Computed values

We ran PBE+D3(BJ) on trigonal WSTe (space group P-3m1) and found that its volume is 20.7 Å³ per atom.

We ran PET-OMat-S (machine-learned potential) on tetragonal LaCo₂Ge₂ (space group I4/mmm) and found that its volume is 17.3 Å³ per atom.

We ran LAK on cubic CdCoO₃ (space group Pm-3m) (remark: doubtful: it includes the strain energy of another functional's geometry) and found that its energy relative to the P4/mmm structure is 13.89 meV/atom.

When titanium dioxide-II (space group Pbcn) (uniaxially strained by -1.5% along [001], zero transverse strain) is calculated with SevenNet-l3i5+D3(BJ) (machine-learned potential), the lowest optical phonon at the zone centre (negative if imaginary) is 135.9 cm⁻¹.

We ran SevenNet-l3i5 (machine-learned potential) on ZrOS (space group P213) and found that its energy of formation is -2.46 eV per atom.

When CoPt2Ni (space group P3m1) (+1.5% biaxial strain in the (0001) plane) is calculated with DFT (PBEsol), the net moment is 0.81 μB per atom.

We ran DFT-LDA on In2Ga3As3P2 (space group R3m) and found that its theoretical band gap is 0.41 eV.

We ran PBE0 on hexagonal AlBN₂ (space group P-6m2) and found that its theoretical smallest direct gap is 4.413 eV.

When LiFeC2O6 (space group R32) is calculated with PBE+U, the largest spin moment on one atom is 4.223 μB.

When orthorhombic tantalum pentoxide (space group Cmmm) ((001) plane strained biaxially by -0.5%) is calculated with rev-vdW-DF2 (remark: doubtful), the mean electron mass is 0.40 electron masses.

When trigonal HfSnS₂Se₂ (space group P3m1) (external pressure of 1 GPa) is calculated with DFT-LDA, the volume is 22.2 Å³ per atom.

We ran SevenNet-0 (machine-learned potential) on a two-dimensional (2D) nanosheet of carbon (strained +1.2% along both in-plane axes) (remark: without LO-TO splitting) and found that its top optical phonon is 1330 cm⁻¹.

When Si3CGe2 (space group P3m1) (-1.5% biaxial strain in the (10-10) plane) is calculated with GFN1-xTB (tight binding), the density of states within about 0.2 eV of the Fermi level is 0.070 states/eV per atom, the energy relative to the unstrained cell is -12.03 meV/atom and the mean in-plane stress, positive in tension is 0.213 GPa.

We ran LAK on tetragonal LuInAl₂As₄ (space group P4/mmm) (same cell size and shape as ScInAl₂As₄) and found that its theoretical band gap is 0.00 eV.

We ran DFT (PBEsol) on orthorhombic Sc₃TaO₇ (space group C222₁) and found that its longest distance from Sc to its first shell of neighbours is 2.360 Å.

We ran DFT (PBEsol) on anatase HfO2 (space group I41/amd) and found that its density is 8.368 g/cm³, its mean distance to the nearest neighbour is 2.055 Å, its lattice constant a is 3.984 Å, its lattice constant c is 10.53 Å and its shortest distance from Hf to another atom is 2.055 Å. When HfO2 (phase not stated) is measured, the density is 10.108 g/cm³ (X-ray diffraction).

When trigonal CaCd₂As₂ (space group P-3m1) ((0001) plane strained biaxially by -0.5%) is calculated with PBEsol+D3, the lowest optical phonon at the zone centre (negative if imaginary) is 71.56 cm⁻¹.

We ran DFT (PBE) on ζ-Mn2N (space group Pbcn) (-1.2% uniaxial strain along [001]) and found that its density of states within about 0.4 eV of the Fermi level is 0.784 states/eV per atom, its spin polarisation near the Fermi level is 4.98 %, its largest spin moment on one atom is 1.845 μB, its energy relative to the unstrained cell is 1.130 meV/atom and its uniaxial stress, positive in tension is -2.929 GPa. In experiments on unstrained Mn2N (orthorhombic, Pbcn), the ordered moment is 1.6 μB (for Mn, 120 K).

We ran DFT (PBEsol) on orthorhombic barium diselenide (space group Cmcm) and found that its density is 4.805 g/cm³, its mean distance to the nearest neighbour is 2.732 Å, its lattice constant a is 5.466 Å, its lattice constant b is 12.10 Å, its lattice constant c is 6.173 Å and its mean distance from the Se site to its first shell of neighbours is 2.437 Å. When BaSe2 (ThC2 type, C2/c) is measured, the density is 4.94 g/cm³ (X-ray diffraction).

When orthorhombic WVO₄ (space group Cmmm) ((010) plane strained biaxially by +1%) is calculated with DFT (PBE), the density of states within about 0.2 eV of the Fermi level is 0.442 states/eV per atom, the spin polarisation near the Fermi level is 66.32 %, the largest spin moment on one atom is 1.717 μB, the energy relative to the unstrained cell is 3.406 meV/atom and the mean in-plane stress, positive in tension is 5.256 GPa.

When rhombohedral Mg₂PCl (space group R3m) ((0001)-plane biaxial strain: +2.4%, cell clamped out of plane) is calculated with MACE-MPA-0 (machine-learned potential), the lowest optical phonon at the zone centre (negative if imaginary) is 66.95 cm⁻¹.

When rhombohedral aluminum carbide (space group R-3m) ((11-20) plane strained biaxially by +3.6%) is calculated with SevenNet-l3i5 (machine-learned potential) (remark: without LO-TO splitting), the top optical phonon is 737 cm⁻¹. When Al4C3 (R-3m) is measured, the highest zone-centre phonon is 864 cm⁻¹ (the highest of six Raman-active modes, at room temperature, by Raman spectroscopy, on a powder).

We ran DFT (PBEsol) on a two-dimensional (2D) nanosheet of nickel metavanadate and found that its ionization potential is 6.07 eV.

We ran PET-OMat-S (machine-learned potential) on monoclinic Sn₂Si₃ (space group Cm) ((001) plane strained biaxially by +1%) and found that its energy relative to the unstrained cell is 1.818 meV/atom and its mean in-plane stress, positive in tension is 1.073 GPa.